Simulation summary

Cu3BaO4 (Cmmm, orthorhombic), +3% isotropic strain within the (010) plane by DFT (r2SCAN) -> volume 15.6 Å³/atom [measured: unstrained Cu3BaO4 (Cmmm): volume = 14.80 Å³/atom (diffraction)]
Al2Ga4InAs7 (R3m, rhombohedral) by PET-OMat-S (machine-learned potential) -> elastic constant C44 31.52 GPa, Poisson's ratio (Hill average) 0.248, Vickers hardness (empirical estimate) 5.397 GPa, longitudinal speed of sound in a polycrystal 4.766 km/s, transverse speed of sound in a polycrystal 2.757 km/s, elastic Debye temperature 313.6 K
Ga5AgS4Se4 (P-42m, tetragonal) by BLYP -> formation energy -0.62 eV/atom
Al2MoHf3 (P-3m1, trigonal) by MACE-MPA-0 (machine-learned potential) -> formation energy -0.31 eV/atom
InAgZn (P4/nmm, tetragonal) by hybrid DFT (HSE06) -> density of states within about 0.2 eV of the Fermi level 0.200 states/eV per atom
NbTaAu6S8 (P-4m2, tetragonal) by DFT (r2SCAN) -> hole mass (harmonic mean over directions) 0.513 m_e, highest zone-centre vibration of the computed cell 383.7 cm⁻¹
AlGa2InO6 (R-3, rhombohedral) by DFT (r2SCAN) -> lowest optical phonon at the zone centre (negative if imaginary) 116.1 cm⁻¹, mean electronic relative permittivity 3.724, long-wavelength refractive index (mean over directions) 1.930, birefringence (extraordinary less ordinary index) -0.155
Zn2Sn3SeSTe3 (Cm, monoclinic) by DFT (r2SCAN) -> hole mass (harmonic mean over directions) 0.392 m_e
ordered Cd0.75Zn0.25Te (P-4m2, tetragonal) by PET-OMAD-S (machine-learned potential) -> volume 32.6 Å³/atom
Sc2InGaN4 (Cmmm) by DFT (PBEsol) -> formation energy -0.95 eV/atom
V3TiC2 (P3m1, trigonal) by DFT (LDA) -> volume 10.8 Å³/atom
ScTa5 (P-62m) by vdW-DF-cx (remark: doubtful: it includes the strain energy of another functional's geometry) -> formation energy 0.31 eV/atom
2H-tantalum disulphide by rVV10 -> volume 19.8 Å³/atom [measured: volume = 19.18 Å³/atom (diffraction)]
LiS8 (C2/m, monoclinic) by DFT (LDA) -> formation energy -0.45 eV/atom
Fe3Mn (P63/mmc, hexagonal) by DFT (LDA) -> density of states within about 0.2 eV of the Fermi level 1.638 states/eV per atom, spin polarisation near the Fermi level -34.13 %, largest spin moment on one atom 3.253 μB
Ga2Ir4ZrHf (Cmmm, orthorhombic) by OFR2 -> volume 15.5 Å³/atom
AlB4N5 (I-4m2, tetragonal), P = 7.5 GPa by TM -> volume 6.5 Å³/atom
ordered Sn0.75Ge0.25Se (Pm, monoclinic), uniaxial strain ε = -1.5% along [010] by rVV10 -> volume 27.8 Å³/atom
PbSn3Co2 (Fmm2, orthorhombic), P = 4 GPa by DFT (PBEsol) (remark: without LO-TO splitting) -> highest zone-center phonon 232 cm-1
Hg2SbPO4I2 (Pm, monoclinic) by HSE06+D3 -> mean distance from Sb to its 4 nearest neighbours 2.087 Å, mean distance from P to its 4 nearest neighbours 1.859 Å
SrZrSO6 (P312) by DFT (PBEsol) -> elastic constant C33 116.5 GPa, elastic constant C44 39.82 GPa, Poisson's ratio (Hill average) 0.311, longitudinal speed of sound in a polycrystal 6.277 km/s, transverse speed of sound in a polycrystal 3.287 km/s, elastic Debye temperature 466.1 K
SnZnPtRh (Pmmm, orthorhombic) by DFT (PBEsol) (remark: without LO-TO splitting) -> highest zone-center phonon 210 cm-1
MgGa4As4Se (R3m), on the lattice of MgAl4As4Se by M06-SX -> computed smallest direct gap 1.311 eV
Tl2HSBr (P4mm, tetragonal) by DFT (LDA) -> lowest optical phonon at the zone centre (negative if imaginary) -271.8 cm⁻¹
InSr3O (Pm-3m, cubic), -2% isotropic strain within the (001) plane by HSE03 -> density of states within about 0.2 eV of the Fermi level 0.666 states/eV per atom, mean in-plane stress, positive in tension -0.950 GPa
Hf2Sn3S10 (P-3m1) by vdW-DF3-opt1 -> volume 22.3 Å³/atom
CsKS (F-43m) by mBEEF -> electron effective mass 0.40 m_e
Pt3Ti5 (P-4m2, tetragonal) by EAM (force field) -> lowest optical phonon at the zone centre (negative if imaginary) 60.21 cm⁻¹
Al2P (P-3m1, trigonal) by WC -> computed band gap 0.00 eV
Ga4HgZnPd2La2 (C222, orthorhombic) by hybrid DFT (HSE06) -> volume 20.4 Å³/atom
ordered GaSe0.75S0.25 (P63mc, hexagonal), -1.2% isotropic strain within the (0001) plane by r²SCAN+D3(BJ) -> strain normal to the (0001) plane 0.660 %
GaAuSe2 (I-42d, tetragonal) by optB88-vdW -> formation energy -0.29 eV/atom